DFT results

1. SrCu2O2 (I4_1/amd), carriers: both: a thermal average over PBEsol's bands (fitted to HSE06's, with spin-orbit coupling) conduction-band conductivity mass m*_σ based on HSE06 band energies 0.372 mₑ
2. melilite-type Ca2ZnGe2O7: HSE calculated smallest direct gap 4.92 eV, bandgap calculated with spin–orbit coupling (SOC) 4.91 eV
3. Mn(IO3)2 (P21): r2SCAN+U net magnetization 0.00 Bohr magnetons per atom
4. Hg2GeSiP4 (I-4): r2SCANh, of the electrons alone, at long wavelengths birefringence magnitude 0.054, index of refraction 3.440
5. Li3CaGa2 (C2/m): r²SCAN electrical resistivity due to phonon scattering at room temperature in the direction of highest conductivity (r²SCAN plus any spin-orbit coupling correction) 23.67 μΩ cm
6. La3Nb8O24 (C2/m): G₀W₀@r2SCAN G0W0/r2SCAN relative band narrowing at E_F -9 %, width of the occupied bands in r²SCAN-based single-shot GW 0.49 eV, G0W0 quasiparticle weight at the Fermi level (r2SCAN starting point) 0.591
7. K3I2Br (P-3m1): r²SCAN compression modulus 13 GPa
8. V3Si2O8 (Pc): r2SCAN+U atomic volume 10.1 Å3/atom
9. CuCdAlS3 (Cm): r2SCAN+rVV10 atomic volume 20.2 Å3/atom
10. Fe5SiB2 (I4/mcm): r²SCAN net magnetization 1.41 Bohr magnetons per atom; vs experiment: saturation moment per atom = 1.133 μB (tetragonal Cr5B3 type, ceramic, 5 K, SQUID magnetometry)
11. LiPd2Sn (Fm-3m): r²SCAN enthalpy of formation -0.64 eV atom⁻¹
12. LaMoO4 (C2/c): r2SCAN+rVV10 atomic volume 13.6 Å3/atom
13. Sr12Co10O27 (P1): r2SCAN+U shear modulus μ 48 GPa, Young's modulus E 124 GPa
14. In2AlBi3 (I-4m2): r2SCAN+rVV10 compression modulus 41 GPa
15. BiSb4Te7 (0001) surface (P-3m1): r2SCAN+rVV10 surface energy σ 0.18 J/m2
16. Ta8Al (R-3): r2SCAN+D4 calculated E_gap 0.00 eV